Calculated properties

NiO₆V₂ [C2/m]
functional: DFT-r2SCAN
remark: doubtful: it relaxed to a cell whose proportions differ from the given one's by over 8%
lowest zone-centre optic mode frequency (negative when imaginary): 85.93 cm-1

MgLa2SnO6 [R-3], +2.4% uniaxial strain along [0001], other dimensions held
functional: DFT-PBEsol
remark: without LO-TO splitting
ω_max(Γ): 644 cm-1
experiment: unstrained MgLa2SnO6 (P21/c): highest zone-centre phonon 668.6 cm⁻¹ (powder, Raman)

CaF₆Te [C2/m]
functional: DD-RSH-CAM
computed band gap Eg: 8.71 eV

CsIrS₂ [R3m]
functional: TASK
electron effective mass m*: 0.57 mₑ

GeMg₂O₄ [Fd3̄m], (001) plane strained biaxially by -1%
functional: PET-OMat-S (machine-learned potential)
strain energy per atom: 1.873 meV/atom
mean biaxial stress (tension positive): -2.921 GPa

NiAs-type ScTe [P63/mmc]
functional: DFT-r2SCAN
room-temperature resistivity: 43.7 μΩ·cm

GeIn₂STe₂ [P3m1]
functional: DFT-PBEsol
lowest zone-centre optic mode frequency (negative when imaginary): 58.28 cm-1

RbNa2P [R-3m], on the lattice of RbNa2As
functional: CAM-B3LYP
computed band gap Eg: 3.05 eV

Mg3Cd2HgTe6 [P3m1]
functional: DFT-HSE06
computed minimum vertical band gap: 1.343 eV

AgBaBrI₅ [P1]
functional: DFT (LDA)
remark: doubtful: it includes the strain energy of another functional's geometry
ΔEf: -1.06 eV per atom

HfN₃NbRu [P312]
functional: DFT-HSE06
ΔEf: -0.75 eV per atom

ZrPd2 [I4/mmm], on the lattice of TiPd2
functional: MACE-MPA-0 (machine-learned potential)
remark: without LO-TO splitting
ω_max(Γ): 217 cm-1